PBEsol gives ordered Mg0.6Zn0.4O (space group R-3m) an orientationally averaged effective hole mass (harmonic average) of 1.093 m0, a G_VRH of 91.06 GPa, an aggregate Young's modulus Y (VRH) of 231.5 GPa, a C11 of 312.7 GPa and a C12 of 102.2 GPa. PET-OMAD-S (machine-learned potential) gives RbNa2Sc3Te6 (space group Cm) a G_VRH of 16.48 GPa, an aggregate Young's modulus Y (VRH) of 42.22 GPa, a VRH Poisson's ratio of 0.281, a longitudinal sound speed in the polycrystalline material of 3.381 km s⁻¹, a shear sound speed (polycrystalline) of 1.866 km s⁻¹ and a Debye temperature from elastic constants of 198.9 K. HSE06 predicts that Pb3MgSnS5 (space group R3m) (at the lattice parameters of Pb3CdSnS5) has a calculated direct gap Eg,dir of 0.808 eV. PET-OMAD-S (machine-learned potential) predicts that Rh2Ni (space group Immm) has a volume of 13 Å³/atom. sX-LDA gives ZrSn3Se8 (space group R-3m) a calculated energy gap of 0.2 eV. r²SCAN gives CaAg2Se4 (space group I41/a) an E_f of -0.6 eV/atom. r²SCAN predicts that BaMg2SbBi (space group P3m1) has a bulk modulus of 38 GPa. PBEsol gives ordered Ba0.5Sr0.5HfO3 (space group Imm2) (remark: doubtful: two programs disagree under PBEsol) a lowest ω_opt(Γ) (< 0 if imaginary) of 11.66 cm-1. PET-MAD-S 1.6 (machine-learned potential) predicts that HgMg2S2Te (space group P3m1) has a G_VRH of 16.80 GPa, an aggregate Young's modulus Y (VRH) of 45.18 GPa, a C11 of 72.68 GPa, a C12 of 39.89 GPa, a C13 of 32.60 GPa and a C33 of 80.65 GPa. HSE06 predicts that MgCd2STe2 (space group P3m1) has an average electron effective mass of 0.16 m0. PBEsol gives GeO2 (space group C2/c) an E_f of -1.7 eV/atom. In experiments on GeO2 (amorphous), the formation enthalpy is -539.39 kJ/mol (298 K). r²SCAN gives LaLuAg2Cu2Zn6 (space group Imm2) (biaxial ε∥ = -0.8%, (010) plane) a near-Fermi-level density of states (DOS, window half-width ≈ 0.4 eV) of 0.434 states/eV per atom, a strain-induced change in total energy of 1.199 meV per atom and an average in-plane stress (σxx + σyy)/2 (tensile > 0) of -1.391 GPa. HISS+SOC gives Sr2LaYAg2Se6 (space group Cm) (at the lattice parameters of Sr2YLuAg2Se6) a calculated energy gap of 1.6 eV. SevenNet-0 (machine-learned potential) predicts that Mg2Zn5Se2Te5 (space group R3m) has a volume of 29 Å³/atom. PBEsol gives MgZr2N (space group R3m) a near-Fermi-level density of states (DOS, window half-width ≈ 0.2 eV) of 0.695 states/eV per atom, an avg. Fermi velocity vF of 3.243 10⁵ m/s, a G_VRH of 51.77 GPa, an aggregate Young's modulus Y (VRH) of 132.3 GPa, a C11 of 189.4 GPa and a C12 of 52.09 GPa. r²SCAN predicts that W2O2Cl3F3 (space group Pm) has a near-Fermi-level density of states (DOS, window half-width ≈ 0.4 eV) of 0.613 states/eV per atom. PBEsol+D3(BJ)+SOC gives B8 beryllium telluride a near-Fermi-level density of states (DOS, window half-width ≈ 0.2 eV) of 0.143 states/eV per atom. BEEF-vdW predicts that SnGe2C (space group R3m) (4 GPa) has a volume of 19 Å³/atom. PBEsol gives ordered In0.5Al0.5N (space group P-4m2) (3 GPa) a length of lattice vector a of 3.274 Å, a lattice constant c of 4.670 Å, a crystal density of 5.631 g/cm^3, a mean distance to the closest neighbouring atom of 1.963 Å, a shortest In–X distance (X in the first shell) of 2.124 Å and a maximum distance from In to its first-shell neighbors of 2.124 Å. PBEsol predicts that ordered AlP0.5As0.5 (space group I-42d) has a bulk modulus of 79 GPa. r²SCAN predicts that In4Al2PSb5 (space group P3m1) ((0001)-plane biaxial strain: +3%, cell clamped out of plane) (remark: without LO-TO splitting) has a highest-frequency Γ mode without LO–TO splitting of 324 cm-1. r²SCAN predicts that Sr2LuSbO6 (space group C2/m) has an average distance from the Sb site to its 6 nearest neighbors of 1.986 Å. PBEsol gives ordered SrRu2GeAs0.5P0.5 (space group Amm2) (biaxial ε∥ = -1%, (100) plane) (remark: without LO-TO splitting) a highest-frequency Γ mode without LO–TO splitting of 386 cm-1. MACE-MPA-0 (machine-learned potential) predicts that ordered Ba0.25Ca0.75Si2 (space group R32) has a bulk modulus of 62 GPa. r2SCAN+rVV10 predicts that CrSe2 (space group P-3m1) has a lowest ω_opt(Γ) (< 0 if imaginary) of 145.6 cm-1. HSE06 predicts that TlCdRhCl6 (space group P312) has a calculated energy gap of 3.3 eV. r²SCAN predicts that o-hafnium dioxide (space group Pca21) has a volume of 11 Å³/atom. Measurements on HfO2 (P21/c) find a volume of 11.53 Å³/atom (diffraction). HSE06 gives Ba2Lu2O5 (space group P4/mmm) (biaxial ε∥ = -3%, (001) plane) a calculated energy gap of 3.4 eV. PBEsol+DMFT gives Cs2MoF5 (space group P4/mmm) ((001)-plane biaxial strain: +1.5%, cell clamped out of plane) (remark: not the ground state) a largest lasting magnetic moment of any d shell in the paramagnetic regime of 2.855 Bohr magnetons and a largest instantaneous d-shell moment m_inst of 2.950 Bohr magnetons. v2-sregTM gives NaBiSe2 (space group R-3m) (at the lattice parameters of NaErSe2) a calculated energy gap of 1.4 eV. GFN1-xTB (tight binding) gives NbWSe4 (space group P2/m) (remark: without LO-TO splitting) a highest-frequency Γ mode without LO–TO splitting of 292 cm-1. PET-OMat-S (machine-learned potential) gives Zn2SnPbSb4 (space group I-4) (at 1.5 GPa) (remark: without LO-TO splitting) a highest-frequency Γ mode without LO–TO splitting of 199 cm-1.